{"formula": "hafnium(IV) selenide", "case": "atomically thin sheet", "xc": "HSE", "ionization energy [eV]": 6.0}
{"formula": "PbPt6Sb", "sg": "P4/mmm", "case": "uniaxial strain ∥ [110]: -0.75%", "xc": "RPBE", "theoretical band gap [eV]": 0.0}
{"formula": "HfSiO4", "sg": "Ima2", "case": "+1% uniaxial strain along [100], other dimensions held", "xc": "AM05", "remark": "doubtful", "hole mass (harmonic mean over directions) [m_e]": 2.198}
{"formula": "TaTiPb2O6", "sg": "P4/mmm", "case": "uniaxial strain ∥ [100]: +0.5%", "xc": "GGA-PBE", "remark": "doubtful", "largest spin moment on one atom [μB]": 0.462}
{"formula": "AlGaN2", "sg": "P3m1", "xc": "PBE+D3(BJ)", "theoretical band gap [eV]": 2.9}
{"formula": "Al2PAs", "sg": "R3m", "xc": "GFN1-xTB (tight binding)", "bulk modulus [GPa]": 68}
{"formula": "RuFe", "sg": "P4/mmm", "case": "uniaxial strain ∥ [100]: -1%", "xc": "GGA-PBEsol", "remark": "doubtful", "lattice constant c [Å]": 3.562, "density [g/cm³]": 11.18, "mean distance to the nearest neighbour [Å]": 2.538, "shortest distance from Fe to its first shell of neighbours [Å]": 2.538, "longest distance from Fe to its first shell of neighbours [Å]": 2.571, "mean transverse strain [%]": 0.251}
{"formula": "CuCo2As", "sg": "Pnma", "xc": "GGA-PBE", "volume [Å³ per atom]": 13}
{"formula": "Ga3InP4", "sg": "R3m", "case": "(0001) plane strained biaxially by +3%", "xc": "GGA-PBEsol", "strain normal to the (0001) plane [%]": -1.390}
{"formula": "InGaS3", "sg": "R3c", "case": "+1.5% biaxial strain in the (0001) plane", "xc": "r²SCAN", "energy relative to the unstrained cell [meV/atom]": 5.066, "mean in-plane stress, positive in tension [GPa]": 2.626}
{"formula": "Zr2MgO5", "sg": "Cmcm", "xc": "GGA-PBE", "remark": "doubtful: it includes the strain energy of another functional's geometry", "formation energy [eV per atom]": -3.2}
{"formula": "Fe2Li2CS", "sg": "P4mm", "xc": "GGA-PBEsol", "formation energy [eV per atom]": -0.4}
{"formula": "MoWO6", "case": "atomically thin sheet, -0.8% in-plane biaxial strain", "xc": "GGA-PBE", "mean distance to the nearest neighbour [Å]": 1.785, "height between the outermost atoms [Å]": 6.510, "shortest distance from W to its first shell of neighbours [Å]": 1.706, "longest distance from W to its first shell of neighbours [Å]": 2.008}
{"formula": "HfPbSr2O6", "sg": "Fm-3m", "xc": "GGA-PBEsol", "electron effective mass [electron masses]": 0.32}
{"formula": "Y2Pt2PSb", "sg": "R3m", "xc": "GGA-PBE", "formation energy [eV per atom]": -1.1}
{"formula": "GaInSeTe", "sg": "R3m", "xc": "r²SCAN", "theoretical band gap [eV]": 0.8}
{"formula": "Mo7NbN8", "sg": "P3m1", "xc": "PET-OMat-S (machine-learned potential)", "remark": "without LO-TO splitting", "highest zone-center phonon [cm⁻¹]": 604}
{"formula": "Hf8C5", "sg": "R-3m", "xc": "r²SCAN", "density of states within about 0.4 eV of the Fermi level [states/eV per atom]": 0.378}
{"formula": "cubic niobium mononitride", "xc": "PET-OMat-S (machine-learned potential)", "shear modulus (Hill average) [GPa]": 69.31, "Young's modulus (Hill average) [GPa]": 191.5, "elastic constant C11 [GPa]": 546.9, "elastic constant C12 [GPa]": 130.0, "elastic constant C44 [GPa]": 25.82, "Poisson's ratio (Hill average)": 0.381, "experiment": "shear modulus = 165 GPa (Voigt average of elastic constants measured by neutron scattering), Young's modulus = 400 GPa (sound velocity), C11 = 608 GPa (295 K, neutron scattering), C12 = 134 GPa (295 K, neutron scattering), C44 = 117 GPa (295 K, neutron scattering), Poisson's ratio = 0.26 (sound velocity)"}
{"formula": "ReMo3S4Te4", "sg": "Pm", "case": "(001) plane strained biaxially by +2.4%", "xc": "r2SCAN+D3(BJ)", "longest distance from Re to its first shell of neighbours [Å]": 2.937, "strain normal to the (001) plane [%]": -2.179}
{"formula": "Sn3N2P2", "sg": "P21/m", "xc": "GGA-PBEsol", "formation energy [eV per atom]": 0.3}
{"formula": "rock salt hafnium mononitride", "case": "external pressure of 1.5 GPa", "xc": "PET-OMat-S (machine-learned potential)", "volume [Å³ per atom]": 12, "experiment": "HfN (Fm-3m) at ambient pressure: volume = 11.53 Å³/atom (diffraction)"}
{"formula": "NbNaN2", "sg": "R-3m", "case": "(0001) plane strained biaxially by +3%", "xc": "r²SCAN", "electron effective mass [electron masses]": 0.74}
{"formula": "4H-carborundum", "case": "strained +3.6% in shear between [11-20] and [1-100]", "xc": "GW (G₀W₀@PBE)", "theoretical smallest direct gap [eV]": 4.125, "experiment": "unstrained SiC (3C, F-43m): smallest direct gap = 6.0 eV (298 K)"}